TiSiC2 [P-4m2] by B3LYP → computed direct band gap 2.004 eV
GaCuC [F-43m] by BLYP → ΔEf 0.81 eV atom⁻¹
Li4GeSiP4 [Amm2] by SevenNet-l3i5 (machine-learned potential) (remark: doubtful: it relaxed to a cell whose proportions differ from the given one's by over 8%) → softest optical mode frequency at q = 0 (negative if unstable) -47.58 1/cm
rock-salt LiCl, ε_biax = +1% in the (111) plane by DFT (PBEsol) → energy relative to the unstrained structure 0.602 meV atom⁻¹, avg. in-plane stress (+ = tension) 0.744 GPa
Mo3Ta [Pm-3n] by DFT (PBEsol) → D_calc 12.04 g cm⁻³, mean distance to the closest neighbouring atom 2.603 angstrom, cell parameter a 5.057 angstrom, average distance from the Ta site to its 12 nearest neighbors 2.827 angstrom
As2Se3 [C2/m], uniaxial strain ε = -1% along [001] by CHGNet 0.3.0+D3(BJ) (machine-learned potential) (remark: doubtful: it relaxed to a cell whose proportions differ from the given one's by over 8%) → energy relative to the unstrained structure 0.108 meV atom⁻¹, uniaxial stress (+ tensile, − compressive) -0.107 GPa
TaGaCa2O6 [I4/m] by DFT (PBEsol) → volume per atom 11.5 A^3/atom
hexagonal Ge2Sb2Te5 by rev-vdW-DF2 → cell parameter a 4.278 angstrom, cell parameter along the c axis 17.11 angstrom, D_calc 6.285 g cm⁻³, mean distance to the closest neighbouring atom 3.000 angstrom, shortest Te nearest-neighbour distance 2.985 angstrom, longest Te–neighbour distance in the first coordination sphere 3.197 angstrom; vs lab value: a = 4.2, c = 17.2 Å (stable trigonal, electron diffraction), density 6.441 g/cm³ (trigonal, X-ray density)
Zr3Ge3N8 [R3] by PBE0@PBE → computed direct band gap 3.059 eV
Mn5Sr2Ba3O15 [P-3m1] by PBE+U → volume per atom 12.7 A^3/atom
Ta2NbC3 [P-6m2] by r2SCAN+rVV10 → average DOS within approximately ±0.4 eV of the Fermi level 0.424 states/eV per atom
CoSbO3 [P4mm], ε_biax = +1.6% in the (001) plane by rev-vdW-DF2 → largest on-site spin moment 2.548 Bohr magnetons, energy relative to the unstrained structure 4.031 meV atom⁻¹, avg. in-plane stress (+ = tension) 3.307 GPa
rutile-type ZrO2 [P42/mnm] by DFT (PBE) → volume per atom 13.0 A^3/atom; vs lab value: ZrO2 (P21/c): volume 11.73 Å³/atom (298 K, diffraction)
Al4AsP3 [P-43m] by DFT (PBEsol) → cell parameter a 5.522 angstrom, D_calc 2.719 g cm⁻³, mean distance to the closest neighbouring atom 2.385 angstrom
ZnSe by DFT (PBEsol) → volume per atom 23.0 A^3/atom; vs lab value: volume 22.76 Å³/atom (diffraction)
Ga3ScO6 [R3] by MACE-MPA-0 (machine-learned potential) → bulk modulus K 181 GPa